DFT results

Fr4IrO4 (space group C2/m, No. 12)
functional: HSE06
remark: not the ground state; doubtful
theoretical widest DOS gap near the Fermi level EF: 2.023 eV

Hg2SnSiP4 (space group I-4, No. 82), Te(P), substituted fraction x = 1/16
functional: r2SCAN+SOC
theoretical widest DOS gap near the Fermi level EF: 0.605 eV
theoretical HOMO-LUMO gap: 0.000 eV

Ga4N3P (space group Pm, No. 6), As(N) (site 3 of 3), substituted fraction x = 1/12
functional: HSE06
theoretical widest DOS gap near the Fermi level EF: 0.697 eV
theoretical HOMO-LUMO gap: 0.697 eV

SrScPO (space group Pmc2_1, No. 26)
functional: DD-RSH-CAM
theoretical widest DOS gap near the Fermi level EF: 2.709 eV
theoretical HOMO-LUMO gap: 2.709 eV

SrCa2WN4 (space group Pmn2_1, No. 31)
functional: GGA-PBEsol
theoretical widest DOS gap near the Fermi level EF: 2.703 eV
theoretical HOMO-LUMO gap: 2.703 eV

SrVP2O8 (space group C2/m), Se substituting for O (site 2 of 3), 1 in 24
functional: r2SCAN0
remark: doubtful
theoretical widest DOS gap near the Fermi level EF: 2.583 eV

Pb3TeO4I2 (space group C2), neutral I-on-Pb antisite (site 2 of 3), 30-atom cell
functional: GGA-PBEsol
remark: doubtful: the moment doesn't fit the electron count, so bands are partly filled on this k-mesh
theoretical widest DOS gap near the Fermi level EF: 1.103 eV
theoretical HOMO-LUMO gap: 0.000 eV

Ba2AuP (space group R3m, No. 160), S(P), substituted fraction x = 1/7
functional: r²SCAN
theoretical widest DOS gap near the Fermi level EF: 1.012 eV
theoretical HOMO-LUMO gap: 0.000 eV

palmierite-type strontium orthovanadate
functional: DD-r2SCANH
theoretical widest DOS gap near the Fermi level EF: 6.368 eV
theoretical HOMO-LUMO gap: 6.368 eV
experimental value: optical gap = 3.75 eV (powder, diffuse reflectance edge)

Sn3Ge5Si4 (space group Cm, No. 8), Sn(Si)⁰ (next to 1 Ge and 3 Sn), 36-atom host supercell
functional: PBE0
remark: doubtful
theoretical widest DOS gap near the Fermi level EF: 0.550 eV
theoretical HOMO-LUMO gap: 0.550 eV

CuAsO4 (space group I-4, No. 82)
functional: HSE06
theoretical widest DOS gap near the Fermi level EF: 2.973 eV
theoretical HOMO-LUMO gap: 2.348 eV

Ba2BiNbO6 (space group C2/c), Ca substituting for Ba (site 2 of 2), 1 in 8
functional: HSE06
theoretical widest DOS gap near the Fermi level EF: 3.945 eV
theoretical HOMO-LUMO gap: 3.945 eV
experimental value: Ba2BiNbO6 (double perovskite, R-3): band gap = 2.8 eV (film, 300 K, UV-vis-NIR absorption)

Pb4CdS5 (space group Immm, No. 71), Pb(i)⁰, 30-atom host supercell
functional: SCAN
theoretical widest DOS gap near the Fermi level EF: 0.412 eV
theoretical HOMO-LUMO gap: 0.412 eV

AlBN2 (space group Imm2)
functional: HSE06+D3(BJ)
theoretical widest DOS gap near the Fermi level EF: 3.642 eV
theoretical HOMO-LUMO gap: 3.642 eV

HfZrS2Se2, isolated sheet
functional: HSE06
theoretical widest DOS gap near the Fermi level EF: 1.577 eV
theoretical HOMO-LUMO gap: 1.577 eV

BaCaSn2O6 (space group Pmn2_1, No. 31), S(O) (site 1 of 4), substituted fraction x = 1/24
functional: HSE06
theoretical widest DOS gap near the Fermi level EF: 2.354 eV
theoretical HOMO-LUMO gap: 2.354 eV